First-principles data

At the LDA (VWN) level, fluorite-type NiSi2(111) surface (thickness t = 12.5 Å) shows a density of states within about 0.2 eV of the Fermi level of 0.319 states/eV per atom.

At the DFT-LDA level, a Sb atom occupying a Nb lattice site (SbNb) in NbSiC2 (No. 186) (1/8 substitution) shows a lattice constant a of 3.178 Å, a lattice constant c of 11.05 Å, a mean distance from the doped site to its 4 nearest neighbours of 2.121 Å and a change in volume per atom of 0.950 %.

According to r²SCAN, the (010) surface of β-Ag2Te (P21/c) (4.4 Å film) has an electron affinity of 3.84 eV.

At the LAK level, As substituting for Se in rock-salt MgSe (Fm-3m) (1 in 16) (remark: doubtful: it includes the strain energy of another functional's geometry) shows a substitution energy of 3.04 eV.

At the GGA-PBE level, Pt substituting for Ru (next to 4 Al, 4 Ru and 4 Ti) in Ti2Ru3Al3 (P-4m2) (1 in 12) shows a lattice constant a of 3.820 Å, a lattice constant c of 8.057 Å, a mean distance from the doped site to its 12 nearest neighbours of 2.808 Å and a change in volume per atom of 0.457 %.

According to vdW-DF-cx, Sc2Al3InN6 (No. 8) has a hole mass (harmonic mean over directions) of 0.735 m_e and an energy of mixing from Sc5InN6 and Al5InN6 in the C2/m structure of 75.48 meV/atom.

According to MACE-MPA-0 (machine-learned potential), a Ta atom occupying a Zr lattice site (TaZr) in ZrTi2N3 (No. 164) (1/4 substitution) has a substitution energy of 1.24 eV.

At the r²SCAN+D3(BJ) level, a 2D sheet of BiSb3Se2Te4 (No. 6) (1L) (remark: doubtful: it includes the strain energy of another functional's geometry) shows an energy of formation of -0.14 eV per atom.

At the GGA-PBEsol level, Sn substituting for Ti in Ti2CrN3 (P-3m1) (1 in 8) shows a density of states within about 0.4 eV of the Fermi level of 0.434 states/eV per atom, a spin polarisation near the Fermi level of -4.41 %, a net spin moment of the cell of 6.68 μB and a largest spin moment on one atom of 2.004 μB.

According to GGA-PBE, a neutral Sb vacancy (VSb) (next to 1 Al, 2 Ga and 1 In) in In2GaAlSb4 (No. 1) (supercell size: 32 atoms, reference: pure elements) has a defect formation energy of 2.57 eV.

In experiments on TaS2 (P63/mmc), the work function is 5.6 eV. At the DFT-LDA level, a sheet of 2H-TaS2 (P63/mmc) (3 layers) shows a work function of 6.22 eV.

According to GGA-PBEsol, NaGeTaO5 (C2/c) has an energy of formation of -2.37 eV per atom.

According to GGA-PBEsol, RhTe2(001) surface (No. 205) (thickness t = 12.9 Å) has a work function of 4.54 eV.

According to GGA-PBE, KAg3Se2(110) surface (No. 12) (thickness t = 4.2 Å) has an electron affinity of 2.64 eV.

According to DFT-LDA, PbSn4Se5 (No. 139) has a shear modulus (Hill average) of 34.73 GPa, a Young's modulus (Hill average) of 87.29 GPa, an elastic constant C11 of 104.3 GPa, an elastic constant C12 of 63.50 GPa, an elastic constant C13 of 11.77 GPa and an elastic constant C33 of 155.7 GPa.

According to DFT-LDA, a Co atom occupying a Ti lattice site (CoTi) (site 3 of 3) in Ti3NiO6 (No. 146) (1/12 substitution) has a net spin moment of the cell of 5 μB and a largest spin moment on one atom of 2.062 μB.

According to GGA-PBEsol, TiAs2 (No. 58) has a volume of 16.7 Å³ per atom.

According to MACE-MPA-0 (machine-learned potential), the (100) surface of Si2CGe (Pmn21) (6.7 Å film) has a surface energy of 0.83 J/m².

According to SevenNet-l3i5+D3(BJ) (machine-learned potential), a 2D sheet of ScTaS6 (No. 6) (1L) has an energy of formation of -1.07 eV per atom.

At the PW91 level, WP(11-20) surface (No. 187) (thickness t = 4.8 Å) shows a work function of 4.51 eV.

According to PET-OMat-S (machine-learned potential), ZrTi2NbB8 (No. 65) has a shear modulus (Hill average) of 227.2 GPa, a Young's modulus (Hill average) of 521.0 GPa, a highest zone-centre vibration of the computed cell of 881.3 cm⁻¹, an energy of mixing from ZrNb3B8 and ZrTi3B8 in the P6/mmm structure of -12.07 meV/atom, a Poisson's ratio (Hill average) of 0.147 and a longitudinal speed of sound in a polycrystal of 9.984 km/s.

At the r²SCAN level, a Mg atom occupying an In lattice site (MgIn) (site 3 of 3) in In3Ga2AlSb6 (No. 156) (1/9 substitution) shows a substitution energy of 0.05 eV.

According to DFT-LDA, Ba2Sr2MoRuO8 (No. 38) has a mean distance from Mo to its 6 nearest neighbours of 1.947 Å.

At the HSE03 level, a sheet of Sb2Te3 (Pnma) (2 layers) shows a calculated smallest direct gap of 0.830 eV.

At the GGA-PBEsol level, MgZnCdO3 (No. 8) shows a mean distance from Zn to its 4 nearest neighbours of 1.986 Å and a mean distance from Cd to its 4 nearest neighbours of 2.190 Å.

According to DFT-LDA, As substituting for Si (site 2 of 2) in Ge6Si (Cm) (1 in 6) has a calculated gap between filled and empty levels of 0.000 eV.

According to GFN1-xTB (tight binding), InSb2Ga6Al3P12 (C2) (remark: doubtful: the cell and its end members may not have kept one structure) has an energy of mixing from InGa2AlP4 and SbGa2AlP4 in the Amm2 structure of 15.76 meV/atom.

At the PBE0 level, neutral Al on the In site (AlIn) in Sc2InAl2N5 (No. 160) (supercell of 40 atoms) shows a calculated widest gap near the Fermi level of 2.640 eV and a calculated gap between filled and empty levels of 2.640 eV.

According to vdW-DF-cx, a neutral Se vacancy (VSe) (site 1 of 3) in Ga4TeSe3 (No. 156) (supercell size: 32 atoms, reference: pure elements) (remark: doubtful: it includes the strain energy of another functional's geometry) has a defect formation energy of 3.00 eV.

According to r²SCAN, CdZnO2 (P3m1) has a calculated band gap of 0.43 eV.

In the lab, LiNbO3 (R3c) shows a formation enthalpy of -1365.2 kJ/mol (hexagonal, 298 K). According to DFT-LDA, ferroelectric LiNbO3 (No. 161) (remark: doubtful: it includes the strain energy of another functional's geometry) has an energy of formation of -2.91 eV per atom.

At the GGA-PBE level, Ba2InBi(010) surface (No. 38) (thickness t = 8.0 Å) shows a density of states within about 0.2 eV of the Fermi level of 0.983 states/eV per atom.